First-principles data

* Li2PbGeS4 (I-42m): r2SCAN meta-GGA volume 21.0 Å^3/atom
* L12 LuPt3 (Pm-3m): r²SCAN+D3 formation energy from the elements -1.13 eV per atom
* Magnéli phase V5O9 (P-1): LAK local spin moment on V 1.42 μ_B
* marcasite-type osmium diphosphide (Pnnm): PBE+D3 lattice parameter a 5.093 angstrom, unit-cell parameter b 5.890 angstrom, length of lattice vector c 2.911 angstrom [observed: a = 5.084, b = 5.874, c = 2.904 Å (single crystal, 120 K, single-crystal X-ray diffraction, on the paper's own axes)]
* Zr2InC MAX phase (P6_3/mmc): r2SCAN meta-GGA lattice parameter a 3.363 angstrom, length of lattice vector c 15.029 angstrom [observed: a = 3.34, c = 14.91 Å (MAX phase)]
* Sr2Si5N8 (Pmn2_1): BEEF-vdW lattice parameter a 5.747 angstrom, unit-cell parameter b 6.864 angstrom, length of lattice vector c 9.398 angstrom
* seligmannite (PbCuAsS3): HSE06+D3 calculated electronic band gap 1.72 eV [observed: band gap 1.33 eV (295 K)]
* manganese distannide (I4/mcm): PET-OMATPES (a learned potential that was trained on r²SCAN), at its own relaxed structure and not DFT's volume 21.3 Å^3/atom [observed: volume 19.94 Å³/atom (157 K, diffraction)]
* vanadium aluminium carbide MAX phase (P6_3/mmc): r²SCAN+D3 formation energy from the elements -0.59 eV per atom [observed: formation enthalpy -0.4879 eV/atom (298 K, from measured equilibrium temperature)]
* sodium ferrite (Pna2_1): PBE0 calculated electronic band gap 5.38 eV
* strontianite (strontium carbonate): HSEsol lattice parameter a 5.953 angstrom, unit-cell parameter b 5.066 angstrom, length of lattice vector c 8.355 angstrom [observed: a = 6.027, b = 5.107, c = 8.414 Å (diffraction, on the paper's own axes)]
* chalcopyrite CuGaSe2 (I-42d): RPBE longitudinal sound velocity 4.16 km s⁻¹, transverse elastic wave velocity 2.31 km s⁻¹, Debye temperature θ_D 264 K [observed: Debye temperature 275 K (chalcopyrite)]